Calculated properties

O₄SrZn₃ (R3̄m, no. 166) by rigid-ion Morse (force field) → C44 84.63 GPa
β-mercury by PET-MAD-S 1.6 (machine-learned potential) (remark: doubtful: it relaxed to a cell whose proportions differ from the given one's by over 8%) → C44 4.23 GPa, Poisson's ratio (Voigt–Reuss–Hill average) 0.440, speed of sound (longitudinal, polycrystalline) 1.392 km/s, transverse elastic wave velocity in the polycrystal 0.457 km/s, elastic Debye temperature θ_D 51.55 K; vs experimental value: Debye temperature 93 K (β (tetragonal)); Hg (solid, R-3m): Poisson's ratio 0.364 (83 K), longitudinal speed of sound 1.7 km/s (solid, probably near melting point)
lutetium monosulfide (Fm3̄m, no. 225), at the lattice parameters of YS by PBE → C44 11.39 GPa, Poisson's ratio (Voigt–Reuss–Hill average) 0.328
K₂MoO₆Os (P4/mmm, no. 123) by PET-OMat-S (machine-learned potential) → C44 87.44 GPa, Poisson's ratio (Voigt–Reuss–Hill average) 0.247, speed of sound (longitudinal, polycrystalline) 7.120 km/s, transverse elastic wave velocity in the polycrystal 4.125 km/s, elastic Debye temperature θ_D 590.8 K
Ge₃MgRh (I4mm, no. 107) by PET-OMat-S (machine-learned potential) → C44 14.23 GPa, Poisson's ratio (Voigt–Reuss–Hill average) 0.418
Al2AsP (R3m) by PET-OMAD-S (machine-learned potential) → C44 33.96 GPa
gold by revPBE → C44 36.59 GPa; vs experimental value: C44 42 GPa (fcc, 298 K)
CdTi4P4S (I4/mmm) by MACE-MPA-0 (machine-learned potential) → C44 8.36 GPa
CN₂Nb₂Zr (P3̄m1, no. 164) by MACE-MPA-0 (machine-learned potential) → C44 146.6 GPa, Poisson's ratio (Voigt–Reuss–Hill average) 0.319, speed of sound (longitudinal, polycrystalline) 7.417 km/s, transverse elastic wave velocity in the polycrystal 3.826 km/s, elastic Debye temperature θ_D 563.6 K
C₂SiTi (R3m, no. 160) by PET-OMat-S (machine-learned potential) → C44 31.53 GPa
B1 zirconium nitride by LDA → C44 125.4 GPa, Poisson's ratio (Voigt–Reuss–Hill average) 0.255, speed of sound (longitudinal, polycrystalline) 8.198 km/s, transverse elastic wave velocity in the polycrystal 4.705 km/s, elastic Debye temperature θ_D 687.6 K; vs experimental value: C44 138 GPa (295 K, neutron scattering), Poisson's ratio 0.22 (sound velocity), Debye temperature 515 K (B1, calorimetric, computed per mole of metal atoms, not per mole of all atoms, low-temperature specific heat)
ClSbSn₂ (P6̄m2, no. 187) by PBEsol → C44 19.70 GPa, Poisson's ratio (Voigt–Reuss–Hill average) 0.359, speed of sound (longitudinal, polycrystalline) 3.204 km/s, transverse elastic wave velocity in the polycrystal 1.504 km/s, elastic Debye temperature θ_D 163.3 K
molybdenum by PBE → C44 102.4 GPa; vs experimental value: C44 111 GPa (single crystal, 298 K)
titanium arsenide (Fm3̄m, no. 225) by r2SCAN → C44 49.92 GPa, Poisson's ratio (Voigt–Reuss–Hill average) 0.255, speed of sound (longitudinal, polycrystalline) 6.138 km/s, transverse elastic wave velocity in the polycrystal 3.518 km/s, elastic Debye temperature θ_D 449.9 K
Hf2Rh (I4/mcm) by PET-MAD-S 1.6 (machine-learned potential) → C44 16.62 GPa, Poisson's ratio (Voigt–Reuss–Hill average) 0.399, speed of sound (longitudinal, polycrystalline) 3.564 km/s, transverse elastic wave velocity in the polycrystal 1.460 km/s, elastic Debye temperature θ_D 183.7 K; vs experimental value: Hf2Rh (Fd-3m): Debye temperature 178 K (calorimetric, annealed 2 h at 1300 C)
Fe2Pd (P-6m2) by EAM (force field) → C44 36.09 GPa, Poisson's ratio (Voigt–Reuss–Hill average) 0.358, speed of sound (longitudinal, polycrystalline) 4.566 km/s, transverse elastic wave velocity in the polycrystal 2.148 km/s, elastic Debye temperature θ_D 306.8 K